| formula | space group | case | functional | result | experiment |
|---|---|---|---|---|---|
| hexagonal titanium monoxide | P-62m, No. 189 | +1.5% biaxial strain in the (0001) plane | rSCAN | calculated band gap Eg 0.0 eV | - |
| rhombohedral Ca3Zn3BiP2H3 | R3, No. 146 | - | PBEsol+D3 | conduction-band effective mass 0.44 mₑ | - |
| GaAsO3 | R3m | - | DFT-LDA | elastic-constant Debye temperature TD 303.0 K | - |
| tetragonal LaWN2 | P4/mmm, No. 123 | - | GGA-PBEsol | elastic-constant Debye temperature TD 476.8 K | - |
| Cr2Pt3 | I4/mmm | - | PET-OMat-S (machine-learned potential) | mean atomic volume 14 Å3/atom | - |
| tetragonal strontium dicarbide | - | - | HSE | mean atomic volume 19 Å3/atom | volume = 19.09 Å³/atom (diffraction) |
| tetragonal CsAuS2 | P4/mbm, No. 127 | - | PBEsol+D3(BJ) | mean atomic volume 27 Å3/atom | - |
| rhombohedral In5As4Sb | R3m, No. 160 | - | GGA-PBEsol | wavenumber of the lowest-lying optical phonon at the Brillouin zone centre (negative if imaginary) 26.93 cm^-1 | - |